- trigonal Ca2MnO3 in P-3m1: r2SCAN+rVV10 effective mass of electrons 0.66 m0
- hexagonal CoMo3Rh2 in P-6m2, under 4 GPa pressure: PBEsol+SOC electronic density of states near the Fermi level (within about 0.2 eV) 1.042 states/eV per atom, largest single-site spin moment (m_max) 0.005 Bohr magnetons
- monoclinic InN2Sc in C2/m: r²SCAN V/N 12.0 A^3/atom
- orthorhombic CdO4Sn3 in Pmm2: r2SCAN+rVV10 theoretical density 6.612 g cm⁻³, nearest-neighbor distance averaged over all atoms 2.167 Å, a 3.748 Å, lattice constant b 7.674 Å, cell parameter along the c axis 4.650 Å, mean Cd-site bond distance (CN = 4) 2.264 Å
- trigonal HfS6Ti2 in P-31m: TM theoretical band-gap energy 0.37 eV
- cubic AgAuInMg in F-43m: PBEsol V/N 18.2 A^3/atom
- HfCu3 in Pm-3m: rVV10 V/N 15.1 A^3/atom
- tetragonal Be2SSe in P-4m2, under 8 GPa pressure: r²SCAN frequency of the lowest Γ-point optical mode (negative values denote imaginary frequencies) 189.2 cm^-1, directionally averaged lattice thermal conductivity κ_L at 300 K 115.3 W m⁻¹ K⁻¹, lattice thermal conductivity perpendicular to the c axis at 300 K 127.9 W m⁻¹ K⁻¹, c-axis lattice thermal conductivity at 300 K 90.22 W m⁻¹ K⁻¹, average lattice thermal conductivity of the isotopically pure crystal at 300 K 166.5 W m⁻¹ K⁻¹
- hexagonal CoPt5 in P-62m: EAM (force field) isotropic shear modulus μ (Hill approximation) 65.70 GPa, aggregate Young's modulus Y (VRH) 181.9 GPa, elastic stiffness c11 403.8 GPa, elastic stiffness c12 247.7 GPa, elastic stiffness c13 194.0 GPa, elastic stiffness c33 315.1 GPa
- orthorhombic AlAs6In5 in Pmm2: PET-OMAD-S (machine-learned potential) incompressibility 55 GPa
- tetragonal CoCuP in P4/nmm: LDA formation energy per atom -0.42 eV atom⁻¹
- tetragonal AlCuNi2 in I-4m2: PBEsol elastic stiffness c13 161.7 GPa, elastic stiffness c33 233.4 GPa, elastic stiffness c44 110.5 GPa, direction-averaged ω_p 5.456 eV, ab-plane unscreened plasma frequency 4.726 eV, free-carrier plasma energy in the c direction 6.680 eV
- KSrRhF6 in P312: PET-MAD-S 1.6 (machine-learned potential) elastic stiffness c44 29.61 GPa, Poisson's ratio (Voigt–Reuss–Hill average) 0.357, polycrystalline longitudinal sound velocity 4.466 km/s, isotropic aggregate V_S 2.107 km/s, Debye temperature Θ_D from the average sound velocity 276.8 K
- monoclinic GaLi5O4 in P2/m: LDA (remark: doubtful: it includes the strain energy of another functional's geometry) formation energy per atom -2.09 eV atom⁻¹
- Co2GaGe in Fm-3m: HSEsol frequency of the lowest Γ-point optical mode (negative values denote imaginary frequencies) 212.3 cm^-1
- tetragonal PdSi5V4 in P4/mmm: PET-MAD-S 1.6 (machine-learned potential) formation energy per atom -0.24 eV atom⁻¹
- tetragonal CuIn3P2Se2 in P-4m2: OFR2 V/N 24.8 A^3/atom
- tetragonal Mo5Nb2Ta in I4/mmm: r2SCAN+SOC formation energy per atom -0.13 eV atom⁻¹
- orthorhombic Al5MoPtTi in Pmm2: r²SCAN a 3.668 Å, lattice constant b 3.854 Å, cell parameter along the c axis 8.550 Å, theoretical density 6.510 g cm⁻³, nearest-neighbor distance averaged over all atoms 2.665 Å
- orthorhombic BFe in Pnma, constrained to the VB lattice: LDA electronic density of states near the Fermi level (within about 0.2 eV) 1.005 states/eV per atom, spin polarisation near the Fermi level -55.84 %, largest single-site spin moment (m_max) 1.337 Bohr magnetons [measured: unstrained BFe (Pnma): ordered moment = 1.1 μB (for Fe, 4 K, magnetisation)]
- hexagonal CFKO3Sr in P-6m2, -1% (0001) biaxial strain: PBEsol V/N 15.7 A^3/atom [measured: unstrained CFKO3Sr (P-6m2): volume = 16.07 Å³/atom (293 K, diffraction)]
- monoclinic P in P2/m: r2SCAN+D3(BJ) (remark: without LO-TO splitting) highest optical phonon frequency at Γ 477 cm^-1 [measured: P (orthorhombic A17 black phosphorus, Cmce): highest zone-centre phonon = 467 cm⁻¹ (Raman)]
- Mo3Ag2Cu3 in Amm2: PBEsol electronic density of states near the Fermi level (within about 0.2 eV) 0.564 states/eV per atom, isotropic shear modulus μ (Hill approximation) 30.90 GPa, aggregate Young's modulus Y (VRH) 87.16 GPa, Poisson's ratio (Voigt–Reuss–Hill average) 0.411, polycrystalline longitudinal sound velocity 4.528 km/s, isotropic aggregate V_S 1.763 km/s
- orthorhombic Mn2TaZr in Cmmm: r2SCAN-L magnetic moment per atom 0.12 μ_B/atom